Computed values

Within WC, MgZn4O5 (space group Cm) (remark: doubtful: it includes the strain energy of another functional's geometry) is found to have a ΔH<sub>f</sub> of -1.8 eV per atom.
The (100) surface plane of ordered In<sub>0.4</sub>Ga<sub>0.6</sub>As (space group C2) (film 18.5 angstroms in thickness) was studied in PBE+D3, where its valence band maximum below the vacuum level equals 4.6 eV.
A film with its surfaces parallel to the (100) planes of RuCoGeSi (approximately 14 Å thick, indexed in the ordered unit cell, with Pd on the outermost Ge sites) was studied in DFT (PBEsol), where its average nearest-neighbour interatomic distance equals 2.338 Å, its thickness between the outermost atoms equals 12.73 Å and its shortest interatomic distance between a substituted site and the remainder of the film equals 2.472 Å.
Within DFT (PBE), the (001) surface plane of beta-iron monoboride (film 5.9 angstroms in thickness) is found to have a net magnetic moment μ of 0.9 μB/atom.
Within DFT (PBEsol), InAl3AsBi3 (space group Cm) is found to have a shortest interatomic distance of 2.479 Å.
Within DFT (PBEsol), neutral Va<sub>Zr</sub> in yttrium zirconate pyrochlore (44-atom simulation cell, with respect to the elemental phases) is found to have an E<sub>f</sub> of 16.0 eV.
The (11-20) surface plane of AlB2-type chromium diboride (space group P6/mmm) (film 5.9 angstroms in thickness) was studied in DFT-LDA, where its net magnetic moment μ equals 0.1 μB/atom.
P<sub>Se</sub> in a sheet of HfSeTe (sublattice concentration 1/12) was studied in DFT (PBEsol), where its work function Φ equals 4.9 eV.
Within PET-OMat-S+D3(BJ) (machine-learned potential), cadmium diphosphide (space group I4<sub>1</sub>22) is found to have a volume of 22 Å³ per atom. In the lab, CdP2 (Pna21) shows a volume of 23.07 Å³/atom (diffraction).
Within HSEsol, In<sub>4</sub>AlGaAs<sub>6</sub> (space group Cm) is found to have a computed minimum direct energy gap of 0.703 eV.
Within DFT-LDA, the (001) surface plane of FeB-type titanium monosilicide (film 14.9 angstroms in thickness) is found to have a work function Φ of 4.3 eV.
Zn<sub>Ga</sub> in spinel cadmium gallium oxide (space group Fd-3m) (sublattice concentration 1/8) was studied in DFT-LDA, where its computed largest gap near E<sub>F</sub> equals 1.108 eV and its computed HOMO-LUMO gap equals 0.000 eV. Measurements on undoped CdGa2O4 (Fd-3m) find a band gap of 3.5 eV (powder, diffuse reflectance).
Within HSE06@PBE, neutral In<sub>Al</sub> (site 2 of 3) in ordered In<sub>0.5</sub>Al<sub>1.5</sub>O<sub>3</sub> (space group R3) (periodic cell with 40 atoms) is found to have a computed largest gap near E<sub>F</sub> of 5.239 eV and a computed HOMO-LUMO gap of 5.239 eV.
The (101) surface plane of indium(II) telluride (space group I4/mcm) (film 10.8 angstroms in thickness) was studied in DFT (PBE) (remark: doubtful: it includes the strain energy of another functional's geometry), where its surface energy equals 0.3 J m⁻².
Bi substituting for Sr in Sr2ZnN2 (space group I4/mmm) (1 in 10) was studied in r2SCAN meta-GGA, where its computed largest gap near E<sub>F</sub> equals 0.558 eV and its computed HOMO-LUMO gap equals 0.406 eV.
A neutral Nb vacancy (site 4 of 4) in TaNb5C6 (space group P-6) (36-atom cell, from the pure elements) was studied in r2SCAN+rVV10 (remark: doubtful: it includes the strain energy of another functional's geometry), where its E<sub>f</sub> equals 6.6 eV.
Within r2SCAN meta-GGA, a film with its surfaces parallel to the (010) planes of CoNiSi<sub>2</sub> (roughly 12 angstroms thick, using the ordered phase's crystallographic axes) is found to have a work function Φ of 4.2 eV.
Within rev-vdW-DF2, α-mercury(I) molybdate is found to have an a-axis lattice constant of 8.805 Å, a b-axis lattice constant of 11.71 Å, a c-axis length of 4.940 Å, a crystallographic density D<sub>x</sub> of 8.056 g/cm³, an average nearest-neighbour interatomic distance of 1.923 Å and an angle between the a and c axes of the conventional cell of 114.7 deg.
ordered InAs<sub>0.6</sub>Sb<sub>0.4</sub> (space group R3m) was studied in DFT (PBEsol), where its min. optical phonon freq. at Γ (imag. as negative) equals 24.67 1/cm.
Within DFT (PBEsol), Ta<sub>4</sub>CrW<sub>3</sub>N<sub>8</sub> (space group P3m1) is found to have a net magnetic moment μ of 0.2 μB/atom.
The (001) surface of Pt3Au (space group C2/c) (4.6 Å film) was studied in DFT (PBE), where its surface energy equals 1.6 J m⁻².
Within HSE06@PBE, the (110) surface of GeSiO4 (space group C2221) (15.2 Å film) is found to have an electron affinity of 3.6 eV.
Within r2SCAN meta-GGA, the (100) surface plane of ordered Sn<sub>0.25</sub>Si<sub>0.75</sub> (space group P2/m) (11.4 Å layer with hydrogen surface passivation) is found to have a film thickness t between the outermost non-hydrogen atom centers of 10.48 Å and a d<sub>min</sub> (non-H atoms only) of 2.321 Å.
A (110) film of FeRh (about 8 Å thick, with Mg for the outermost Fe) was studied in DFT (PBEsol), where its mean density of states in a window of roughly ±0.2 eV centred on E<sub>F</sub> equals 0.759 states/eV per atom, its spin polarisation in the vicinity of the Fermi level equals -11.81 % and its maximum local spin moment equals 3.023 μB.